Simulation summary

Q: What does optB88-vdW give for silica [C222_1, #20] (+4.5% uniaxial strain parallel to [001]) (remark: doubtful: the cell's symmetry or starting geometry may have kept it from a lower structure)?
A: The volume is 15.2 Å^3/atom.
Measurements on unstrained SiO2 (C2221) find a volume of 15.08 Å³/atom (diffraction).

Q: What does MACE-MPA-0 (machine-learned potential) give for TiAg3Se4 [P-43m] (remark: without LO-TO splitting)?
A: The ω_max(Γ) is 269 cm-1.

Q: What does optB88-vdW give for PtS2SnTe2 [P2/m, #10] (-3.6% uniaxial strain parallel to [100])?
A: The near-Fermi-level density of states (DOS, window half-width ≈ 0.2 eV) is 0.207 states/eV per atom.

Q: What does MACE-MPA-0 (machine-learned potential) give for S3Te2Zn5 [C2, #5]?
A: The G_Hill is 25.97 GPa, the modulus of elasticity (Hill average) is 67.31 GPa, the highest zone-center phonon frequency of the computed cell is 274.0 cm-1, the VRH Poisson's ratio is 0.296, the longitudinal wave velocity of the polycrystalline aggregate is 4.330 km/s and the shear sound speed (polycrystalline) is 2.332 km/s.

Task: estimate the WC result for gold [Fm-3m, #225] (+3% uniaxial strain parallel to [001]) (remark: doubtful: the k-mesh, or the interpolation on it, may be too coarse).
Answer: strain-induced change in total energy 1.378 meV per atom

Q: What does PET-MAD-S 1.6 (machine-learned potential) give for Cl6In2PbSr [R3, #146]?
A: The lowest zone-centre optic mode frequency (negative when imaginary) is 30.27 cm-1.

Q: What does SG4 give for ScB4N5 [I-4m2] (on the lattice of AlB4N5) (remark: without LO-TO splitting)?
A: The ω_max(Γ) is 1183 cm-1.

Task: estimate the r2SCAN result for MgFeO2 [I41/amd] (remark: doubtful: the run may have ended in a false, metastable or unconverged electronic or spin state).
Answer: E_form -2.07 eV per atom

Task: estimate the DD-RSH-CAM result for CaSe3Sn2 [Immm, #71] (shear strain of +2.25% between the [001] and [010] directions).
Answer: theoretical E_gap 0.65 eV

Q: What does r2SCAN give for As3Mg4Sb5 [P1, #1]?
A: The direction-averaged optical dielectric constant is 8.924 and the mean long-wavelength refractive index is 2.987.

Task: estimate the r2SCAN result for AlGaIn2S6 [P1, #1] (remark: doubtful).
Answer: direction-averaged hole mass mh (harmonic mean) 1.085 mₑ

Q: What does r2SCAN give for GeLi2MgSe4 [I-4, #82]?
A: The direction-averaged optical dielectric constant is 4.801, the mean long-wavelength refractive index is 2.191 and the birefringence (ne − no) is 0.073.

Task: estimate the PET-OMAD-S (machine-learned potential) result for Bi2CaCdCs2 [P-4m2, #115] (remark: without LO-TO splitting).
Answer: ω_max(Γ) 180 cm-1

Q: What does HSE06 give for GaSi [Amm2, #38]?
A: The E_form is 0.28 eV per atom.

Task: estimate the PBEsol result for Ba2ClP [R-3m, #166].
Answer: E_form -1.70 eV per atom

Q: What does r2SCAN give for Cd2Y [P6/mmm, #191]?
A: The volume is 24.3 Å^3/atom.
Measurements on Cd2Y (P-3m1) find a volume of 24.09 Å³/atom (diffraction).

Q: What does MACE-MPA-0 (machine-learned potential) give for Cr2Ru [Fd-3m, #227]?
A: The E_form is 0.06 eV per atom.

Task: estimate the r2SCAN result for PbS2Se3Sn4 [Imm2, #44].
Answer: density 6.030 g/cm³, average nearest-neighbor distance ⟨dNN⟩ 2.832 angstrom, cell parameter a 4.186 angstrom, lattice constant b 5.986 angstrom, lattice parameter c 21.61 angstrom and average distance d_avg from Pb to the 6 nearest atoms 3.032 angstrom

Task: estimate the SevenNet-l3i5 (machine-learned potential) result for Sc3InO6 [P-3m1].
Answer: lowest zone-centre optic mode frequency (negative when imaginary) 73.24 cm-1

Q: What does AM05 give for CaBi2SnO6 [R3] (at 6 GPa)?
A: The theoretical minimum direct band gap is 3.146 eV.

Task: estimate the r2SCAN result for BiSb3Sc6Te2 [C2, #5].
Answer: density 5.909 g/cm³, average nearest-neighbor distance ⟨dNN⟩ 2.917 angstrom, cell parameter a 7.228 angstrom, lattice constant b 12.54 angstrom, lattice parameter c 7.229 angstrom and conventional unit cell angle β 109.4 °

Task: estimate the HISS result for AlNTi2 [P6_3/mmc, #194].
Answer: near-Fermi-level density of states (DOS, window half-width ≈ 0.2 eV) 0.355 states/eV per atom

Task: estimate the LAK result for cubic magnesium peroxide (-4.5% biaxial strain parallel to (001), zero out-of-plane strain).
Answer: theoretical minimum direct band gap 5.161 eV
In experiments on MgO2 (Pa-3), the optical gap is 4.41 eV (nanostructure, UV-Vis absorption).

Q: What does r2SCAN give for Mg2S3TeZn2 [P3m1, #156] (at 2 GPa)?
A: The lowest zone-centre optic mode frequency (negative when imaginary) is 37.07 cm-1.